Computed values

cubic AgNbO₃ in Pm-3m, no. 221 / LAK / cell volume per atom: 12.8 Å3/atom [experiment: AgNbO3 (Pbcm): volume = 12.15 Å³/atom (292 K, diffraction)]
tetragonal Co₄Ru₅V in P4/mmm, no. 123 / DFT (PBEsol) / cell volume per atom: 12.2 Å3/atom
MnVO4 in Cmcm, +1.5% uniaxial strain along [100] / MACE-MPA-0 (machine-learned potential) (remark: doubtful: it relaxed to a cell whose proportions differ from the given one's by over 8%) / cell volume per atom: 12.9 Å3/atom
tetragonal Mg₃Se₅Zn₂ in I4/mmm, no. 139 / MACE-MPA-0+D3(BJ) (machine-learned potential) / cell volume per atom: 19.3 Å3/atom
ZrO2 in P42/nmc / DFT (r2SCAN) / cell volume per atom: 11.3 Å3/atom [experiment: volume = 11.16 Å³/atom (diffraction)]
trigonal Fe₅Mn in P-3m1, no. 164, (0001) biaxial strain, ε = +1.5% / DFT (PBEsol) / cell volume per atom: 11.0 Å3/atom
trigonal Ga₃InSe₄ in P3m1, no. 156 / PBE+D3(BJ) / cell volume per atom: 25.6 Å3/atom
rhombohedral Al₂NP in R3m, no. 160, [1-100] axis strained uniaxially by -0.5% / DFT (r2SCAN) / cell volume per atom: 14.9 Å3/atom
hexagonal ClHPb in P6₃/mmc, no. 194 / DFT (PBEsol) (remark: doubtful) / cell volume per atom: 19.0 Å3/atom
cubic S₃W in Pm-3m, no. 221 / DFT (PBEsol) / cell volume per atom: 24.9 Å3/atom
monoclinic CsHg₄K₃Sb₄ in P2/m, no. 10, [100] axis strained uniaxially by +1.5% / DFT (PBE) / cell volume per atom: 38.2 Å3/atom
δ-NTi / DFT (PBE) / cell volume per atom: 9.7 Å3/atom [experiment: volume = 9.49 Å³/atom (diffraction)]
orthorhombic HfN₄Ti₂Zr in Pmmm, no. 47 / DFT (PBE) / cell volume per atom: 10.9 Å3/atom
SrZrC4 in C2/m / DFT (PBEsol) / cell volume per atom: 13.7 Å3/atom
cubic PbZrO3 in Pm-3m / PET-OMat-S (machine-learned potential) / cell volume per atom: 14.7 Å3/atom [experiment: PbZrO3 (Pbam): volume = 14.25 Å³/atom (300 K, diffraction)]
InGaAs2 in P3m1 / DFT (PBEsol) / cell volume per atom: 25.4 Å3/atom